W4S3Se5 [P3m1] / r2SCAN+D3(BJ) / formation energy: -0.75 eV per atom
V2TeSe3 [P-3m1] / DFT (LDA) (remark: doubtful: it includes the strain energy of another functional's geometry) / formation energy: -0.59 eV per atom
Pb3MgSnS5 [R3m] / SCAN (remark: doubtful: it includes the strain energy of another functional's geometry) / formation energy: -0.75 eV per atom
CsRbAu2F8 [Imm2] / DFT-PBEsol / formation energy: -1.77 eV per atom
TiNbSi2As2 [P4mm] / DFT-HSE06 / formation energy: -0.72 eV per atom
CaInSe2 [P4/mmm] / DFT (LDA) / formation energy: -1.25 eV per atom
YTiAl4 [F-43m] / MACE-MPA-0 (machine-learned potential) / formation energy: -0.39 eV per atom
V4InGaC2 [P-6m2] / MACE-MPA-0 (machine-learned potential) / formation energy: -0.47 eV per atom
TaNb7Mo4 [I4/mmm] / DFT-PBEsol / formation energy: -0.09 eV per atom
anatase-type SnO2 [I41/amd] / SCAN+rVV10 / formation energy: -1.84 eV per atom; vs experimental value: SnO2 (rutile, P42/mnm): formation enthalpy -138.8 kcal/mol
GeTe [Cmcm] / MACE-MPA-0 (machine-learned potential) (remark: doubtful: it includes the strain energy of another functional's geometry) / formation energy: -0.06 eV per atom; vs experimental value: GeTe (R3m): formation enthalpy -49.5 kJ/mol (powder, 298 K)
Ba2AgP [R3m] / DFT-PBEsol / formation energy: -0.61 eV per atom